rev-vdW-DF2 gives Ge₃C₂ (Imm2, #44) a volume of 14.1 Å³ per atom.
r2SCAN predicts that WMo₃N₂ (tungsten molybdenum nitride) (P4̄m2, #115) (P-4m2 order with 50% unlike pairs) has a volume of 12.0 Å³ per atom.
PET-OMat-S (machine-learned potential) gives Cu₃In₅Sn₃Sb (copper indium tin antimonide) (Amm2, #38) a volume of 24.7 Å³ per atom.
PET-OMat-S (machine-learned potential) predicts that B2 CdAg has a volume of 19.5 Å³ per atom. In experiments on it, the volume is 18.46 Å³/atom (diffraction).
PET-MAD-S 1.6 (machine-learned potential) predicts that Hf4CN3 (Cmmm) (-1% biaxial strain in the (001) plane) has a volume of 11.7 Å³ per atom.
MACE-MPA-0+D3(BJ) (machine-learned potential) predicts that CsAu₃Se₂ (cesium gold selenide) (P3̄m1, #164) (remark: doubtful: it relaxed to a cell whose proportions differ from the given one's by over 8%) has a volume of 29.3 Å³ per atom. When CsAu3Se2 (P-3m1) is measured, the volume is 29.64 Å³/atom (diffraction).
SevenNet-0 (machine-learned potential) predicts that Cd₄HgZnS₆ (cadmium mercury zinc sulfide) (Cm, #8) (at 1 GPa) has a volume of 24.9 Å³ per atom.
r2SCAN gives intermetallic PbSn (P6₃/mmc, #194) a volume of 31.9 Å³ per atom.
PBEsol predicts that HfNbCN (P4/mmm, #123) (+1% biaxial strain in the (001) plane) has a volume of 11.4 Å³ per atom.
PBEsol gives Co3Ni4Cu (P3m1) (-3% biaxial strain in the (10-10) plane) a volume of 10.1 Å³ per atom.
r2SCAN+D3(BJ) predicts that ThPt₂Ge₂ (thorium platinum germanide) (P4/nmm, #129) (+1% biaxial strain in the (001) plane) has a volume of 18.9 Å³ per atom.
PBE gives MgSnCd₂Se₄ (magnesium tin cadmium selenide) (C2/m, #12) (at 12 GPa) a volume of 20.7 Å³ per atom.
PBE gives SnGe₄Si (Imm2, #44) (+1% biaxial strain in the (001) plane) a volume of 25.8 Å³ per atom.
PBE gives Na2IrO3 (C2/m) a volume of 11.7 Å³ per atom.
non-SCC DFTB (tight binding) gives silicon dioxide (Ima2, #46) a volume of 16.8 Å³ per atom. Experiment gives SiO2 (P3221) a volume of 13.03 Å³/atom (diffraction).
PET-OMat-S (machine-learned potential) predicts that La₂LuAlO₆ (lanthanum lutetium aluminum oxide) (R3̄, #148) has a volume of 12.9 Å³ per atom.
rev-vdW-DF2 predicts that lithium metathioborate (P3m1, #156) (-1% uniaxial strain along [0001]) has a volume of 15.0 Å³ per atom.
PBEsol gives Sr₂RuNbO₆ (strontium ruthenium niobium oxide) (I4/m, #87) (-0.8% biaxial strain in the (001) plane) a volume of 12.2 Å³ per atom.
PBE+D3(BJ) gives W₃SnSe₅Te₃ (Pm, #6) (-1.5% uniaxial strain along [010]) a volume of 22.9 Å³ per atom.
GFN1-xTB (tight binding) gives GeSi₃C₃Sn (P3m1, #156) (-0.5% uniaxial strain along [1-100]) a volume of 14.3 Å³ per atom.
PBE+D3(BJ) gives TlInTe5 (I-4) (I-4 order with 33% unlike pairs) a volume of 34.3 Å³ per atom.
LDA gives RuFeSe4 (P2/m) a volume of 16.6 Å³ per atom.
MACE-MPA-0 (machine-learned potential) predicts that TiFe₃B₄ (titanium iron boride) (Pm, #6) has a volume of 8.4 Å³ per atom.
GFN1-xTB (tight binding) predicts that fluorite-type CoSi2 (Fm-3m) (-0.5% biaxial strain in the (111) plane) has a volume of 13.6 Å³ per atom. Experimentally, unstrained CoSi2 (Fm-3m) has a volume of 12.87 Å³/atom (diffraction).